Crystal; Symmetry; System; Functional; Result; lab value
orthorhombic V₅B₄S₄; Imm2; -; GGA-PBE; "mass per unit volume 4.73 g/cm3; E_coh per atom 5.75 eV per atom; N(EF) 0.44 per eV per atom"; -
orthorhombic Mn₂FeCl₆ (manganese iron chloride); Pbcn; -; r2SCAN+U+rVV10; formation energy per atom -1.48 eV per atom; -
tetragonal YAu₂ intermetallic; I4/mmm; -; GGA-PBE; magnetic moment per atom 0.00 μB per atom; -
rhombohedral MnTcO₃ (manganese technetium oxide); R3̄; u: 4.2, double counting: following, kelvin: 600; PBEsol+DMFT at 600 K with U = 4.2 eV; spectral weight on magnetic ions normalised to the total at the poorer edge of the DMFT energy gap, assigned 0 if there is no gap or a broad band sets it 65 %; -
AlN (aluminum nitride); -; -; derived from r2SCAN and from the RPA on formation and cohesion (on PBE's orbitals); RPA correction to the formation energy 0.08 eV per atom; -
rhombohedral Sr₂Cu₈Ga₉ intermetallic; R3̄m; -; r2SCAN meta-GGA; "mass per unit volume 7.17 g/cm3; E_coh per atom 3.36 eV per atom; N(EF) 0.31 per eV per atom"; -
monoclinic Na₃Co₅O₁₀ (sodium cobalt oxide); C2/m; -; the learned potential PET-OMATPES, at its own relaxed structure and not DFT's; "volume after relaxation with a machine learning potential 10.37 Å³/atom; MLIP formation energy (MLIP-relaxed structures) -1.440 eV per atom; energy relative to competing phases from a machine-learning potential at its own optimized geometries 28 meV per atom"; -
K2GeSi; C2/c; -; HSE06 hybrid DFT; theoretical band gap Eg 1.53 eV; -
trigonal ordered Cs₁.₅Na₀.₅Br; P3̄m1; -; r2SCAN+rVV10; average volume per atom 56.8 Å³/atom; -
MoSI; F-43m; -; HSE06 hybrid DFT; theoretical band gap Eg 1.77 eV; -
Lu2S3; Pnma; -; r2SCAN meta-GGA; formation energy per atom -2.27 eV per atom; -
monoclinic Mn₅O₈ (manganese oxide); C2/m; -; r2SCAN+U; average volume per atom 12.2 Å³/atom; volume 10.42 Å³/atom (diffraction)
monoclinic TlLuTa₂O₈ (thallium lutetium tantalum oxide); C2; -; r2SCAN meta-GGA; formation energy per atom -2.80 eV per atom; -
monoclinic SbBrCl₈; C2; -; r2SCAN+D4; mass per unit volume 2.74 g/cm3; -
cubic HeZnTe; F4̄3m; -; HSEsol; magnetic moment per atom 0.00 μB per atom; -
Na2YCo3O8; R-3m; -; r2SCAN meta-GGA; "mass per unit volume 4.68 g/cm3; ΔE vs. competing phases 144 meV per atom; E_coh per atom 4.82 eV per atom; N(EF) 0.25 per eV per atom"; -